At the RS-DDH level, Sr2Sb2O7 (Imma) (-0.8% biaxial strain in the (001) plane) shows a calculated electronic band gap of 4.37 eV. Measurements on Sr2Sb2O7 (Imma) find an optical gap of 4.3 eV (from a Tauc plot, at an unstated temperature, by diffuse reflectance, on a powder).